Q: What does r2SCAN+D3(BJ) give for C8H18N2O4 (C2/m) (at 4.5 GPa)?
A: The unit-cell edge length a is 13.15 Å, the b-axis lattice constant is 6.114 Å, the c-axis length is 5.488 Å, the volumetric mass density is 1.591 g/cc, the mean nearest-neighbour (NN) spacing is 1.113 Å and the smallest first-neighbour distance of hydrogen is 1.053 Å.
Experimentally, C8H18N2O4 (C2/m) has a = 13.17, b = 7.182, c = 5.798 Å (single crystal, 298 K, single-crystal X-ray diffraction, on the paper's own axes).

Task: estimate the HSE06 result for MgNi2Ga (#123) (remark: doubtful: it includes the strain energy of another functional's geometry).
Answer: energy per atom referenced to the Fm-3m atomic arrangement 10.49 meV/atom

Task: estimate the HSE06 result for 2H-WTe2 (#194) (under uniaxial strain of -1.5% in the [11-20] direction) (remark: doubtful).
Answer: photon energy at which the absorption coefficient reaches 10 μm⁻¹ 1.766 eV

Q: What does r2SCAN+D3(BJ) give for TiHfZrTaSe8 (#8) (P = 1 GPa)?
A: The unit-cell edge length a is 13.67 Å, the b-axis lattice constant is 3.616 Å, the c-axis length is 12.57 Å, the volumetric mass density is 6.819 g/cc, the mean nearest-neighbour (NN) spacing is 2.587 Å and the smallest first-neighbour distance of hafnium is 2.603 Å.